Compound, Symmetry, Case, measured, Method, Remark, Result
alpha′-InAg3, -, under biaxial strain of -1% in the (001) plane, unstrained InAg3 (Pm-3m): volume 17.79 Å³/atom (diffraction), PBEsol+D3(BJ), "doubtful: the k-mesh, or the interpolation on it, may be too coarse", average volume per atom 16.9 A^3/atom
cubic AlP, -, -, zone-centre TO phonon 54.5 meV (zincblende), DFT (PBEsol), without LO-TO splitting, highest phonon wavenumber at q = 0 (without LO–TO splitting) 434 1/cm
orthorhombic Ga2NP, Pmc2_1, -, -, DFT (PBE), -, enthalpy of formation -0.29 eV/atom
rhombohedral AlBAs2, R3m, under biaxial strain of -0.8% in the (0001) plane, -, DFT (PBEsol), -, calculated minimum direct band gap 0.597 eV
2H-Si, -, at 8 GPa, "Si (Fd-3m) at ambient pressure: volume 20.02 Å³/atom (298 K, diffraction)", DFT (PBEsol), -, average volume per atom 18.6 A^3/atom
tetragonal CuMo, P4/mmm, -, -, WC, -, DOS within ~0.2 eV of EF 0.686 states/eV per atom; average Fermi velocity 5.778 10⁵ m/s; orientationally averaged unscreened plasma frequency 7.632 eV; intraband plasma energy for polarisation parallel to the basal plane 8.742 eV; Drude plasma frequency for light polarized along c 4.679 eV; ρ0λ averaged over transport directions 5.943 10⁻¹⁶ Ω m²
beta-Sn, I41/amd, -, -, GFN1-xTB (tight binding), -, lowest zone-center optical phonon frequency (negative if imaginary) -55.58 1/cm
alpha-Ta2C, P-3m1, -2.4% biaxial strain in the (0001) plane, -, DFT (PBEsol), -, out-of-plane strain ε⊥ for the (0001) orientation 1.433 %
wurtzite LiI, -, applied [11-20]–[0001] shear of +1.5%, -, DFT (PBEsol), -, lowest zone-center optical phonon frequency (negative if imaginary) 28.95 1/cm
hexagonal Li3P, -, -, -, PET-OMAD-S (machine-learned potential), without LO-TO splitting, highest phonon wavenumber at q = 0 (without LO–TO splitting) 485 1/cm
CuAu-ordered Ga0.5Al0.5N, P-4m2, under biaxial strain of +0.8% in the (001) plane, -, LAK, -, calculated minimum direct band gap 3.602 eV
Li3Sb, Fm-3m, -, volume 17.64 Å³/atom (diffraction), DFT-LDA, -, average volume per atom 16.4 A^3/atom
rhombohedral KO3Br, R3m, -, volume 16.95 Å³/atom (diffraction), LAK, -, average volume per atom 16.6 A^3/atom
tetragonal ordered Cd0.5Zn0.5S, P-4m2, at 2 GPa, -, DFT-LDA, -, CBM effective mass 0.14 mₑ
tetragonal Ni2Ta, I4/mmm, -, -, DFT (PBEsol), -, DOS within ~0.2 eV of EF 0.443 states/eV per atom; average Fermi velocity 4.163 10⁵ m/s; G_VRH 81.30 GPa; Hill-averaged Young's modulus 218.8 GPa; C11 292.9 GPa; C12 243.8 GPa
α-BeSO4, -, "(001) plane strained biaxially by +2%, remaining dimensions unchanged", -, DFT (PBEsol), -, energy difference ΔE with respect to the unstrained lattice 1.205 meV atom⁻¹; average in-plane stress (σxx + σyy)/2 (tensile > 0) 1.118 GPa